ZrNb₃O₆ (R3̄) | HSE06 | calculated widest gap near the Fermi level: 1.955 eV | calculated gap between filled and empty levels: 1.955 eV
Sc₅Si₃ (P6₃/mcm), titanium incorporated on the scandium sublattice (TiSc) (8-fold site), 1/30 substitution | HISS | density of states within about 0.4 eV of the Fermi level: 0.410 states/eV per atom
AgIn₂AsSe₂ (100) (I4̄m2), 8.5 Å thick film | HISS+SOC | ionization energy: 5.3 eV
CuCdGaS₃ (Cm) | r²SCAN | lattice constant a: 12.86 Å | lattice constant b: 3.848 Å | lattice constant c: 5.547 Å
Hf₆HgPb₂ (P6̄2m) | PET-OMAD-S (machine-learned potential) (remark: doubtful: it relaxed to a cell whose proportions differ from the given one's by over 8%) | formation energy: -0.1 eV/atom
CaLa₂SnN (P2/m), arsenic incorporated on the tin sublattice (AsSn), 1/6 substitution | r²SCAN+rVV10 | density of states within about 0.4 eV of the Fermi level: 0.493 states/eV per atom
La₃RuIn (101̄0) (P6₃/mmc), 13.0 Å thick film | HSEsol (remark: doubtful: it includes the strain energy of another functional's geometry) | surface energy: 0.7 J/m2
CsRbY₂Se₄ (112̄0) (P6̄m2), 4.2 Å thick film | N12-SX | electron affinity: 1.8 eV
Rb₄OBr₂ (I4/mmm) | r²SCAN | volume: 37 Å³/atom; vs experimental value: volume = 36.52 Å³/atom (diffraction)
TaPd₂ (100) (Immm), 5.7 Å thick film | GGA-PBEsol | surface energy: 2.6 J/m2
YSc₂Hf₃C₅N (P1) | PET-OMAD-S (machine-learned potential) | formation energy: -0.9 eV/atom
Pb₂HgF₆ (001) (Immm), 12.2 Å thick film | r²SCAN+rVV10 (remark: doubtful: it includes the strain energy of another functional's geometry) | surface energy: 0.4 J/m2
manganese diantimonide (001) (Pa3̄), 12.9 Å thick film | BEEF-vdW | density of states within about 0.2 eV of the Fermi level: 0.671 states/eV per atom | spin polarisation near the Fermi level: -18.78 % | largest spin moment on one atom: 2.789 μB
ZrVSb, thin film exposing the (100) face, about 8 Å thick, orientation given in the ordered crystal's axes, with bismuth in place of the outermost antimony | r²SCAN (remark: doubtful: the cells may be in different spin or electronic states, so their differences needn't come from the stated change) | net magnetic moment: 0.4 μB/atom
Ti₂GaC (R3m) | HSE06 | bulk modulus: 153 GPa
Hf3ZrCN2 (R3m), (11-20) surface, 4.8 Å film | GGA-PBEsol | calculated band gap: 0.0 eV
InNiSb (110) (F4̄3m), 8.7 Å thick film | HSE06 | density of states within about 0.2 eV of the Fermi level: 0.248 states/eV per atom
NiPd₇Cu₂Ag₂ (P1) | GGA-PBEsol | volume: 14 Å³/atom
Sr₂CoCuP₂ (112̄0) (P6̄m2), 3.9 Å thick film | r²SCAN | electron affinity: 2.4 eV
Pt₇Ag₄ (001) (C2/m), 6.7 Å thick film | PET-OMAD-S (machine-learned potential) | surface energy: 1.7 J/m2
CaHg, thin film exposing the (110) face, ~10 Å thick, outermost Hg replaced by Mg | LDA | calculated band gap: 0.0 eV
ScPoBr (Pmmn), neutral Br vacancy, 24-atom cell, from the pure elements | rVV10 | formation energy: 3.4 eV
PtIn₂, thin film exposing the (101) face, ~11 Å thick, outermost In replaced by Al | HSE12 | work function: 4.5 eV
Co₆ZrSi₄ (P6̄m2), neutral silicon-site vacancy (VSi) (9-fold site), 33-atom simulation cell, with respect to the elemental phases | HSE06 (remark: doubtful: it includes the strain energy of another functional's geometry) | formation energy: 4.7 eV
Nb₂MoGa₂ (100) (P4/mbm), 13.5 Å thick film | r²SCAN | surface energy: 2.6 J/m2
In₄Se₃S (P2/m), 2D sheet, 1L | HSE06+D3 | electron affinity: 4.2 eV
Ti₅Te₄ (I4/m), copper incorporated on the titanium sublattice (CuTi) (12-fold site), 1/15 substitution | HSE06 | substitution energy: 0.9 eV
Mg₂Zn₂Se₃Te (Cm) | r²SCAN | volume: 26 Å³/atom
Ti4Nb3 (I4/mmm), (110) surface, 9.2 Å film | r²SCAN | mean distance to the nearest neighbour: 2.704 Å | distance between the film's outermost nuclei: 6.884 Å | shortest distance between two atoms: 2.675 Å
In₂Al₂GaP₄As (Imm2) | PET-OMAD-S (machine-learned potential) | shear modulus (Hill average): 34.92 GPa | Young's modulus (Hill average): 89.98 GPa | highest zone-centre vibration of the computed cell: 427.9 cm⁻¹ | energy of mixing from In2Al3P4As and In2Ga3P4As in the Imm2 structure: -3.399 meV/atom | Poisson's ratio (Hill average): 0.288 | Vickers hardness (empirical estimate): 5.273 GPa
B₄P₂AsSb (Cm) | r²SCAN | lattice constant a: 11.18 Å | lattice constant b: 3.370 Å | lattice constant c: 5.869 Å
chalcopyrite copper aluminum telluride, titanium incorporated on the aluminum sublattice (TiAl), 1/8 substitution | GW (G0W0@r²SCAN) | calculated widest gap near the Fermi level: 0.678 eV | calculated gap between filled and empty levels: 0.678 eV; vs experimental value: undoped CuAlTe2 (I-42d): band gap = 2.06 eV